First-principles data

| Compound | Space group | Case | Functional | Remark | Result | experiment |
|---|---|---|---|---|---|---|
| Tl7InS4 | P3m1 | - | DFT (LDA) | doubtful: it includes the strain energy of another functional's geometry | formation energy -0.28 eV per atom | - |
| Cd2Zn2KAs3 | R-3m, #166 | - | DFT (PBEsol) | - | DOS near EF (about ±0.2 eV) 0.134 states/eV per atom; shear modulus (VRH average) 16.21 GPa; aggregate Young's modulus Y (VRH) 42.89 GPa; C11 72.27 GPa; C12 45.00 GPa; C13 20.61 GPa | - |
| GaAlPt5 | P4/mmm, #123 | - | r²SCAN+SOC | - | calculated bandgap energy 0.00 eV | - |
| ZnHg3SeTe3 | R3m | - | MS-B86bl | - | formation energy -0.26 eV per atom | - |
| LuKS2 | P-3m1, #164 | - | DFT (PBEsol) | - | calculated bandgap energy 2.21 eV | LuKS2 (R-3m): optical gap 4.03 eV (at room temperature, by photoluminescence excitation, on Eu-doped single-crystalline platelets) |
| YSc6N7 | I4/mmm, #139 | - | hybrid DFT (HSE06) | - | calculated bandgap energy 0.88 eV | - |
| BaNi2Ti2O7 | I4/mmm | - | r²SCAN+rVV10 | not the ground state | calculated bandgap energy 0.71 eV | - |
| Co2BaF6 | P-31m, #162 | - | MS-B86bl | - | largest single-site spin moment (m_max) 2.759 Bohr magnetons | - |
| TaNa3SSe3 | R3m, #160 | - | DFT (r2SCAN) | - | Γ-point frequency of the computational cell's topmost phonon branch 423.5 cm-1 | - |
| RhAgSrH6 | F-43m, #216 | - | optB88-vdW | - | cell volume per atom 10.8 A^3/atom | - |
| PbGe8Si3 | P3m1, #156 | +2.25% shear strain between [1-100] and [11-20] | DFT (PBEsol) | - | minimum optical phonon frequency ω_min at the Γ point (imaginary modes negative) 29.69 cm-1 | - |
| CsKTiF6 | P312 | - | DFT (PBEsol) | - | cell volume per atom 21.5 A^3/atom | - |